DFT results

formula & symmetry & system & functional & remark & result & measured \\
\hline
B1 CaO & - & - & HSE06 & - & atomic volume 14 Å3/atom & volume 13.91 Å³/atom (diffraction) \\
Al$_{5}$La$_{3}$O$_{12}$ garnet(110) slab & - & - & r²SCAN & - & surface energy σ 1.3 J m-2 & - \\
GaSiTe & No. 166 & - & r²SCAN+rVV10 & - & E$_{b}$ (hydrogenic donor) 33.0 meV; effective donor Bohr radius a$_{D}$ 20.5 Å; total (electronic + ionic) dielectric constant ε$_{0}$ for screening of a point charge 10.5 & - \\
Cu$_{2}$La$_{2}$Te$_{3}$Se & No. 2 & - & r²SCAN & - & shear modulus G 26 GPa; Young modulus 65 GPa & - \\
AlW$_{2}$Ti & No. 225 & - & r²SCAN & - & calculated energy gap 0.0 eV & - \\
WNb$_{3}$B$_{4}$ & No. 38 & dilute Cu impurity & r²SCAN & - & Cu solution enthalpy 1.39 eV; ΔH$_{sol}$(Cu) at saturation 1.39 eV; Cu solute misfit volume ΔV 7.1 Å^3; solution enthalpy difference (at saturation minus from the element) 0.00 eV & - \\
Li3Fe3Ga2Se8 & P-4 & - & r²SCAN & - & bulk elastic modulus 45 GPa & - \\
Al$_{2}$Au$_{3}$Cu & No. 26 & - & r²SCAN & - & mass density 12.73 g cm⁻³; E$_{compound}$ − E$_{competing}$ phases 9 meV atom⁻¹; E$_{coh}$ per atom 3.87 eV/atom; density of states at the Fermi energy 0.22 per eV per atom & - \\
ScBi$_{2}$YO$_{8}$ & No. 15 & - & HSE06 & - & calculated energy gap 2.4 eV & - \\
ordered In$_{2}$Se$_{1.5}$S$_{1.5}$ & No. 109 & Ag interstitial & r²SCAN+rVV10 & - & relaxation volume of one Ag interstitial 16.8 Å^3; change in total magnetic moment of the cell on adding one Ag atom 0.00 Bohr magnetons & - \\
Ba3(BO3)P & P63/mmc & - & DD-r²SCANH with spin-orbit coupling & - & calculated energy gap 2.9 eV & - \\
Ti$_{2}$AsTe & No. 187 & - & r²SCAN & the magnetic order is undecided & total magnetic moment per atom 0.0 μB/atom & - \\
Cr$_{7}$C$_{5}$(311) slab & No. 12 & slab: large & RPBE & - & energy of nitrogen adsorption with the revised Perdew–Burke–Ernzerhof (RPBE) functional -0.99 eV; energy of oxygen adsorption with the revised Perdew–Burke–Ernzerhof (RPBE) functional -0.31 eV; DFT-RPBE ΔΔE_ads(N − O) -0.68 eV & - \\
Mo$_{2}$RbO$_{4}$ & No. 15 & - & r²SCAN & - & atomic volume 14 Å3/atom & - \\
YHgHf2N2 & P63/mmc & - & r²SCAN & - & total magnetic moment per atom 0.0 μB/atom & - \\
Nb6O & Fddd & (013) surface & r²SCAN & - & surface energy σ 2.2 J m-2 & - \\
CsSiCl$_{2}$F$_{3}$ & No. 146 & - & HSE06 & - & calculated minimum vertical gap between the valence and conduction bands 7.49 eV & - \\
NbTa$_{15}$CuAg$_{15}$O$_{48}$(001) slab & No. 1 & - & r²SCAN & may be polar & surface energy σ 1.2 J m-2 & - \\
NaPd2PtGeSi & Imm2 & interstitial He & r²SCAN & in a cell of 12 atoms & He binding energy (one added atom) -0.78 eV; relaxation volume of one He interstitial 3.1 Å^3 & - \\
GaAu$_{2}$Y & No. 63 & - & revTPSS & - & atomic volume 19 Å3/atom & - \\
Ca2Ir & Fm-3m & - & r²SCAN+rVV10 & - & atomic volume 26 Å3/atom & - \\
CaPb2MgTe2O12 & P-3 & - & G0W0 from r²SCAN & - & calculated G₀W₀ quasiparticle band gap 3.59 eV & - \\
Al$_{2}$MgGeSb$_{4}$ & No. 121 & - & r²SCAN+rVV10 & - & atomic volume 30 Å3/atom & - \\
AlGa$_{2}$InTe$_{4}$ & No. 156 & - & r²SCAN+rVV10 & - & bulk elastic modulus 25 GPa & - \\